First-principles data

Within PBEsol, GeO6Si2 in C2, monoclinic is found to have a volume of 13 Å³ per atom.

Within PBEsol+D3(BJ), a (010) film of CaF2 (about 7 Å thick, with Br for the outermost F) is found to have an ionization potential of 7.5 eV.

Sb4Se3Te3 in C2/m, monoclinic was studied in PBE+D3(BJ), where its volume equals 29 Å³ per atom.

S_W^{0} (site 2 of 3) in MoS8W3 in Pmm2, orthorhombic (periodic cell with 24 atoms) was studied in PBE0 (remark: doubtful), where its calculated widest gap near the Fermi level equals 1.094 eV. Measurements on Mo0.25W0.75S2 (alloy, P63/mmc) find a band gap of 2.27 eV (1 layer, 300 K, scanning tunnelling spectroscopy).

Within PET-OMat-S (machine-learned potential), HgSe6Zn5 in Pm, monoclinic is found to have a shear modulus (Hill average) of 24.48 GPa, a Young's modulus (Hill average) of 63.60 GPa and a Poisson's ratio (Hill average) of 0.299.

Within PBE+D3(BJ), a neutral Al vacancy (4-fold site) in BaAl4 in I4/mmm (45-atom cell, Al-rich) (remark: doubtful: it includes the strain energy of another functional's geometry) is found to have a defect formation energy of 1.4 eV.

Ni_Si in tetragonal Si2W in I4/mmm, tetragonal (1/18 substitution) was studied in rSCAN, where its density of states within about 0.4 eV of the Fermi level equals 0.313 states/eV per atom.

Within r2SCAN+rVV10, a two-dimensional structure of S4SnZr in P2/m, monoclinic (number of layers: 1) is found to have a mean distance to the nearest neighbour of 2.556 Å, a height between the outermost atoms of 2.916 Å, a lattice constant a of 3.656 Å and a lattice constant b of 6.415 Å.